First-principles data

HfTi3 (Imm2), +2.4% uniaxial strain along [100], other dimensions held by DFT-PBEsol -> average nearest-neighbor distance 2.897 Å, shortest bond length from Ti to its first coordination sphere 2.885 Å, distance from Ti to its farthest first-shell neighbor 3.063 Å
Fe2SSe (P4mm) by DFT (LDA) (remark: doubtful) -> formation energy per atom -0.48 eV atom⁻¹
Zr₃Ge₃N₈ (#146), under biaxial strain of +1% in the (0001) plane by DFT-PBEsol -> strain energy E_s 1.662 meV/atom, mean in-plane stress (negative in compression) 2.234 GPa
Ge₂C₃ (#160) by DFT-r2SCAN -> computed electronic band gap 0.00 eV
YSc₂In₂N₅ (#160), under biaxial strain of +2% in the (0001) plane by DFT-PBEsol -> length of lattice vector a 3.360 Å, c lattice constant 38.97 Å, ρ 6.255 g/cm³, average nearest-neighbor distance 2.312 Å, shortest bond length from Sc to its first coordination sphere 2.270 Å, distance from Sc to its farthest first-shell neighbor 2.329 Å
Ni₃AgBi (#187), at the lattice parameters of Ni₃InBi by r²SCAN+rVV10 -> computed electronic band gap 0.00 eV
tungsten diselenide, two-dimensional crystal, isotropic in-plane strain of +1% by GFN1-xTB (tight binding) -> CBM effective mass 0.45 m₀
Sc₃Ta₂ (#156) by DFT-PBEsol -> density of states N(E) averaged over approximately E_F ± 0.2 eV 1.281 states/eV per atom
In2AlAs3 (P3m1) by DFT-r2SCAN -> volume per atom 26.5 Å^3/atom
Ti₅Nb₅Ge₆ (#38) by DFT-PBEsol -> length of lattice vector a 5.262 Å, cell parameter along the b axis 13.12 Å, c lattice constant 7.612 Å, ρ 7.205 g/cm³, average nearest-neighbor distance 2.580 Å, shortest bond length from Ge to its first coordination sphere 2.552 Å
Na₄Mn₅O₁₂ (#147) by PBE+U -> length of lattice vector a 5.276 Å, c lattice constant 9.415 Å
TiTaAlC (#164), P3̄m1 ordering, 0% unlike pairs by DFT-PBEsol -> length of lattice vector a 3.055 Å, c lattice constant 13.77 Å, ρ 7.990 g/cm³, average nearest-neighbor distance 2.312 Å
TaVSn₂S₆TeSe (#156), under biaxial strain of +1.6% in the (0001) plane by vdW-DF-cx -> net magnetic moment μ 0.10 μB/atom
InTaN₂O (#12) by MACE-MPA-0 (machine-learned potential) (remark: without LO-TO splitting) -> top zone-centre optical mode 806 1/cm
ZnCdIn₄Se₈ (#5) by HSE06@PBE -> computed electronic band gap 1.63 eV
FeCo₃PtNi₃ (#25), +2.4% [010] uniaxial strain by MACE-MPA-0 (machine-learned potential) -> strain energy E_s 6.491 meV/atom, tension-positive uniaxial stress 7.239 GPa
HgZn₅Se₆ (#6) by DFT (LDA) -> volume per atom 22.8 Å^3/atom
beta-copper(I) chloride, -1.6% [11̄00] uniaxial strain by DFT (LDA) -> CBM effective mass 0.18 m₀ [measured: unstrained CuCl (phase not stated): electron mass = 0.43 m_e (derived from exciton-electron collision model and exciton reduced mass 0.39, H-band luminescence shift)]
germanium dioxide (#141) by DFT-PBEsol (remark: without LO-TO splitting) -> top zone-centre optical mode 797 1/cm [measured: GeO2 (rutile, P42/mnm): highest zone-centre phonon = 870 cm⁻¹ (B2g Raman)]
V₂WMoS₈ (#25), under biaxial strain of -0.8% in the (010) plane by PBE+D3(BJ) -> length of lattice vector a 3.120 Å, cell parameter along the b axis 11.82 Å, c lattice constant 5.414 Å, ρ 5.307 g/cm³, average nearest-neighbor distance 2.348 Å, shortest bond length from V to its first coordination sphere 2.333 Å
SnGe₃ (#156) by GFN1-xTB (tight binding) -> volume per atom 26.2 Å^3/atom
Pb₄Sn₂Bi₂O₁₃ (#44) by DFT-PBEsol -> CBM effective mass 0.47 m₀
rock-salt barium sulfide (#225), +1% [001] uniaxial strain by DFT-HSE06 -> computed lowest direct bandgap 3.313 eV [measured: unstrained BaS (NaCl structure, Fm-3m): smallest direct gap = 3.94 eV (2 K, at X)]
Pt₂In₃ (#164) by DFT-PBE (remark: without LO-TO splitting) -> top zone-centre optical mode 167 1/cm
MgZn2O3 (P3m1), P3m1 order with 33% unlike pairs by PBE0@PBE -> computed electronic band gap 3.85 eV [measured: MgZn2O3 (alloy, P63mc): band gap = 3.99 eV (film, optical transmission)]
Zn₆S₂Se₃Te (#156) by MACE-MPA-0 (machine-learned potential) -> min. optical phonon freq. at Γ (imag. as negative) 28.04 1/cm
B₃PAs₂ (#44) by PBEsol+D3(BJ) -> volume per atom 12.6 Å^3/atom
Pb3F5I (Cmc21), at 3 GPa by PET-OMat-S (machine-learned potential) -> volume per atom 19.5 Å^3/atom
MoCo₉ (#187), under biaxial strain of +0.8% in the (0001) plane by DFT-PBEsol -> density of states N(E) averaged over approximately E_F ± 0.2 eV 0.943 states/eV per atom, spin polarization ratio near the Fermi energy -41.33 %, maximum local spin moment 1.681 μB, strain energy E_s 1.873 meV/atom, mean in-plane stress (negative in compression) 3.587 GPa
In₄Ga₂P₃As₃ (#8), +3.6% [001]/[010] shear strain by DFT-PBEsol -> strain energy E_s 2.282 meV/atom, shearing stress 0.817 GPa
Ce3Tl (Pm-3m), +2% biaxial strain in the (001) plane by DFT-PBEsol -> ρ 9.771 g/cm³, average nearest-neighbor distance 3.326 Å, shortest bond length from Tl to its first coordination sphere 3.326 Å, distance from Tl to its farthest first-shell neighbor 3.397 Å, strain component in the direction normal to (001) -2.325 %
MgCdZn₂Se₄ (#8) by PW91 (remark: doubtful: it includes the strain energy of another functional's geometry) -> formation energy per atom -0.82 eV atom⁻¹